DFT results

barium lead aluminum oxide Ba₂Pb₂Al₂O₇ (P3̄, no. 147)
functional: DFT (r2SCAN)
formation enthalpy: -2.64 eV/atom

iron cobalt hydride Fe₂Co₂H (I4/mmm, no. 139)
functional: DFT (r2SCAN)
formation enthalpy: -0.03 eV/atom

molybdenum manganese iron boride MoMn₂FeB (Cmcm, no. 63)
functional: DFT (r2SCAN)
formation enthalpy: -0.20 eV/atom

KNiAs (Pnma)
functional: DFT (r2SCAN)
formation enthalpy: -0.43 eV/atom

KEuGe2O6 (P4/mmm)
functional: DFT (r2SCAN)
formation enthalpy: -2.15 eV/atom

Rb₂Pt₄Pb₃ intermetallic (Fmmm, no. 69)
functional: r2SCAN+rVV10
formation enthalpy: 0.09 eV/atom

Se₂Te (P2, no. 3)
functional: r2SCAN+D3
formation enthalpy: 0.03 eV/atom

ordered RuBr₂.₅Cl₆.₅ (P1, no. 1)
functional: r2SCAN+rVV10
formation enthalpy: -0.43 eV/atom

Tl2ThOF4 (Amm2)
functional: DFT (r2SCAN)
formation enthalpy: -3.04 eV/atom

CsCuMnS2 (I-4m2)
functional: DFT (PBE)
formation enthalpy: -0.78 eV/atom

Sr3Er2O6 (R-3c)
functional: hybrid DFT (HSE06)
formation enthalpy: -3.13 eV/atom

KLiOs2O6 (P63/mmc)
functional: DFT (r2SCAN)
formation enthalpy: -1.47 eV/atom

thorium cobalt hydride ThCoH₄ (P2₁/m, no. 11)
functional: DFT (r2SCAN)
formation enthalpy: -0.43 eV/atom

cobalt manganese silicide Co₂MnSi (Pm3̄m, no. 221)
functional: DFT (PBE)
formation enthalpy: -0.34 eV/atom
measured: Co2MnSi (Fm-3m): formation enthalpy -169.6 kJ/mol (powder, 298 K, high-temperature direct synthesis calorimetry)

EuFI (P4/nmm, no. 129)
functional: r2SCAN+rVV10
formation enthalpy: -3.07 eV/atom

sodium bismuth titanium oxide NaBiTi₂O₆ (P4mm, no. 99)
functional: r2SCAN+rVV10
formation enthalpy: -2.69 eV/atom

CrMnB8 (P21212)
functional: DFT (PBE)
formation enthalpy: -0.30 eV/atom

HeCoF3 (I41/a)
functional: r2SCAN+U
formation enthalpy: -1.68 eV/atom

lithium iron aluminum oxide Li₄Fe₃AlO₈ (R3̄m, no. 166)
functional: r2SCAN+U
formation enthalpy: -2.19 eV/atom

Fe₅H₃O₈ (Cm, no. 8)
functional: DFT (r2SCAN)
formation enthalpy: -1.40 eV/atom

cesium manganese sulfide Cs₂Mn₃S₄ (Ibam, no. 72)
functional: hybrid DFT (HSE06)
formation enthalpy: -1.32 eV/atom

potassium sodium manganese fluoride K₂NaMnF₆ (I4/m, no. 87)
functional: r2SCAN+U
formation enthalpy: -3.02 eV/atom

niobium iridium gallium arsenide Nb₂Ir₂GaAs (I4̄2d, no. 122)
functional: DFT (r2SCAN)
formation enthalpy: -0.71 eV/atom

manganese hydride Mn₂H₃ (P3̄m1, no. 164)
functional: DFT (r2SCAN)
formation enthalpy: -0.03 eV/atom

ScPtSi (P-6m2)
functional: DFT (r2SCAN)
formation enthalpy: -1.20 eV/atom

barium iron rhodium oxide Ba₃Fe₂RhO₉ (R3̄m, no. 166)
functional: r2SCANh
formation enthalpy: -2.10 eV/atom

lanthanum ruthenium carbide LaRuC (P4/nmm, no. 129), ISPIN = 1
functional: DFT (PBE)
formation enthalpy: 0.00 eV/atom

uranium iridium silicide U₃Ir₂Si₄ (P6̄2m, no. 189)
functional: DFT (r2SCAN)
formation enthalpy: -0.72 eV/atom

MnOSSr (P6₃mc, no. 186)
functional: DFT (r2SCAN)
formation enthalpy: -2.17 eV/atom

lithium cerium beryllium oxide Li₂CeBeO₄ (I4̄2m, no. 121)
functional: DFT (r2SCAN)
formation enthalpy: -2.76 eV/atom

cubic elpasolite Cs₂F₆KY
functional: DFT (r2SCAN)
formation enthalpy: -3.60 eV/atom

B₂Cu₂S₃ (Cmcm, no. 63)
functional: DFT (r2SCAN)
formation enthalpy: -0.13 eV/atom